| Crystal | Symmetry | System | Functional | Remark | Result | experiment |
|---|---|---|---|---|---|---|
| InGa2Al2P5 | Imm2 | - | DFT-r2SCAN | - | calculated direct gap E_g,dir 1.934 eV | - |
| Sc2O2Se | P-3m1 | -1% uniaxial strain along [0001] | PBEsol on HSE06 bands + spin-orbit coupling | - | orientation-averaged electron mobility at 300 K 58.50 cm2/V·s; electron mobility along the stress direction at 300 K 48.17 cm2/V·s; average electron mobility perpendicular to the stress at 300 K 63.67 cm2/V·s; orientation-averaged mobility of holes at 300 K 64.38 cm2/V·s; μ_h along the stress axis at 300 K 12.22 cm2/V·s; mean transverse hole mobility μ_h (⊥ loading axis, T = 300 K) 90.46 cm2/V·s | - |
| triclinic SeS | P1, triclinic | biaxial ε_∥ = +3%, (010) plane | r2SCAN+D3(BJ) | doubtful: it relaxed to a cell whose proportions differ from the given one's by over 8% | volume 26.3 Å3/atom | - |
| cubic CaYCu4 | F-43m, cubic | - | DFT (LDA) | without LO-TO splitting | ω_max(Γ) 235 cm-1 | - |
| NbVRuC | P-3m1 | - | MACE-MPA-0 (machine-learned potential) | - | Hill shear modulus 72.04 GPa; Young's modulus (Voigt–Reuss–Hill average) 195.2 GPa; second-order elastic constant C11 336.7 GPa; second-order elastic constant C12 160.8 GPa; second-order elastic constant C13 158.3 GPa; second-order elastic constant C33 385.8 GPa | - |
| tetragonal MgLiAgTiSe4 | I-4, tetragonal | - | DFT-HSE06 | - | direction-averaged hole mass m_h (harmonic mean) 1.152 mₑ; mixing enthalpy with respect to I-4 MgAg2TiSe4 and I-4 MgLi2TiSe4 -3.411 meV atom⁻¹ | - |
| hexagonal SrMgAl4 | P6/mmm, hexagonal | - | DFT-HSE06 | - | enthalpy of formation -0.15 eV/atom | - |
| monoclinic CaMn2Bi2 | P21/m, monoclinic | - | DFT-r2SCAN | not the ground state; doubtful | lowest q = 0 optical phonon frequency ν_opt (minus sign if imaginary) 38.09 cm-1 | - |
| orthorhombic V5Fe | Cmmm, orthorhombic | - | DFT-PBEsol | - | θ_D from the mean sound velocity 452.1 K | - |
| Mg2CdTeO6 | R3 | - | SevenNet-l3i5+D3(BJ) (machine-learned potential) | - | volume 11.6 Å3/atom | - |
| Ba2TlTaO6 | Fm-3m | +1.6% uniaxial strain along [001] | DFT-PBEsol | without LO-TO splitting | ω_max(Γ) 796 cm-1 | - |
| orthorhombic Ba5SrZrO8 | Immm, orthorhombic | - | SevenNet-0 (machine-learned potential) | - | Hill shear modulus 36.47 GPa; Young's modulus (Voigt–Reuss–Hill average) 93.48 GPa; highest zone-center phonon frequency of the computed cell 515.3 cm-1; mixing enthalpy with respect to Fm-3m Sr6ZrO8 and Fm-3m Ba6ZrO8 12.72 meV atom⁻¹; ν_H 0.282; longitudinal sound velocity v_l (polycrystalline) 4.764 km/s | - |
| orthorhombic MgZn2S2Te | Imm2, orthorhombic | uniaxial strain ε = -0.8% along [100] | DFT-r2SCAN | - | longest S–neighbour distance in the first coordination sphere 2.453 Å; strain averaged over the two transverse directions 0.221 % | - |
| MgCd5HfO8 | Immm | - | MACE-MPA-0 (machine-learned potential) | - | Hill shear modulus 41.50 GPa; Young's modulus (Voigt–Reuss–Hill average) 110.4 GPa; highest zone-center phonon frequency of the computed cell 582.0 cm-1; mixing enthalpy with respect to Fm-3m Mg6HfO8 and Fm-3m Cd6HfO8 19.46 meV atom⁻¹; ν_H 0.330; longitudinal sound velocity v_l (polycrystalline) 4.787 km/s | - |
| MnRh2Sb | Fm-3m | on the lattice of MnCo2Sb | DFT-PBEsol | - | magnetic moment per atom 1.07 μ_B/atom | - |
| tetragonal LiBiTi2O6 | P4mm, tetragonal | - | DFT-PBEsol | - | direction-averaged hole mass m_h (harmonic mean) 0.523 mₑ | - |
| rhombohedral Ti2GaN | R-3m, rhombohedral | - | DFT-PBEsol | - | resistivity ρ at 300 K 21.7 μΩ cm | - |
| tetragonal Mn3SnAs | P-4m2, tetragonal | - | DFT-r2SCAN | doubtful: the cell is unstable against strain in DFT | Hill shear modulus 6.49 GPa; Young's modulus (Voigt–Reuss–Hill average) 18.77 GPa; second-order elastic constant C11 87.63 GPa; second-order elastic constant C12 50.51 GPa; second-order elastic constant C13 44.27 GPa; second-order elastic constant C33 68.56 GPa | - |
| YTaSb | P4/nmm | - | DFT-PBEsol | - | resistivity ρ at 300 K 19.6 μΩ cm | - |
| tetragonal CuAlO2 | I-42d, tetragonal | - | MACE-MPA-0 (machine-learned potential) | - | volume 11.3 Å3/atom | CuAlO2 (R-3m): volume = 10.04 Å³/atom (diffraction) |
| CsAlO2 | I41/amd | - | M06-SX | - | volume 16.7 Å3/atom | CsAlO2 (Fd-3m): volume = 16.60 Å³/atom (diffraction) |
| tetragonal BaHgAsH | P4/nmm, tetragonal | biaxial ε_∥ = -0.5%, (001) plane | DFT-PBEsol | - | unit-cell parameter a 4.507 Å; unit-cell parameter c 8.510 Å; ρ 7.952 g cm⁻³; average nearest-neighbor distance 2.713 Å; min. H–1NN distance 2.613 Å; longest H–neighbour distance in the first coordination sphere 2.613 Å | - |
| tetragonal Sr2HfS4 | I4/mmm, tetragonal | - | HLE16 | - | calculated VBM–CBM gap 0.89 eV | - |
| monoclinic Rb2OsO2F4 | C2/m, monoclinic | strained +1.5% in shear between [010] and [100] | r2SCAN+D3(BJ)-ATM | without LO-TO splitting | ω_max(Γ) 957 cm-1 | - |
| Hg3Zn2Se2Te3 | R3m | - | DFT-r2SCAN | - | volume 30.3 Å3/atom | - |
| monoclinic ordered Sn0.25Si0.25Ge0.5 | Pm, monoclinic | uniaxial strain ε = +1% along [010] | PET-OMAD-S (machine-learned potential) | - | elastic strain energy 0.657 meV atom⁻¹; uniaxial tensile stress (negative in compression) 0.829 GPa | - |
| ScCu2 | P6/mmm | - | r2SCAN-L | - | volume 15.5 Å3/atom | - |
| monoclinic Y2Fe2CSi2 | C2/m, monoclinic | - | DFT-r2SCAN | without LO-TO splitting | ω_max(Γ) 860 cm-1 | - |
| YInAl2N4 | I-4 | - | DFT-PBEsol | - | volume 13.2 Å3/atom | - |
| trigonal Y2Zn6Mg | P-3m1, trigonal | - | DFT-PBEsol | - | volume 18.2 Å3/atom | - |
| tetragonal IrGaO4 | I41md, tetragonal | - | rev-vdW-DF2 | - | electronic DOS in a window of about ±0.4 eV centered on the Fermi energy 0.412 states/eV per atom | - |
| monoclinic Al4N3P | Cm, monoclinic | - | DFT-PBEsol | - | calculated VBM–CBM gap 0.23 eV | - |